First-principles data

In experiments on SiO2 (P42/mnm) at ambient pressure, the optical gap is 8.75 eV (single crystal, 290 K, optical absorption threshold). According to HSE06@PBE, SiO2 in I4/mmm (at 6 GPa) has a calculated smallest direct gap of 7.187 eV.
According to PW91, an atomically thin sheet of CuSnO2 has a calculated band gap of 0.00 eV.
At the LAK level, IrCu2Al3 in Fmm2 (remark: doubtful: it includes the strain energy of another functional's geometry) shows an energy of formation of -0.24 eV per atom.
According to SCAN, MgMnSe2 in P-3m1 (remark: not the ground state) has a mean electron mass of 0.69 electron masses.
According to DFT-PBEsol, YScAl2O6 in P21/c (at 5 GPa) has a calculated band gap of 3.39 eV.
According to DFT-r2SCAN, an atomically thin sheet of TiS2 has a lowest optical phonon at the zone centre (negative if imaginary) of 107.2 cm⁻¹.
According to DFT-PBEsol, Pb2TiTaO6 in P4/mmm (-1% uniaxial deformation along [100]) has a volume of 12.6 Å³ per atom.
At the GFN1-xTB (tight binding) level, SiGe in Imm2 shows a bulk modulus of 76 GPa.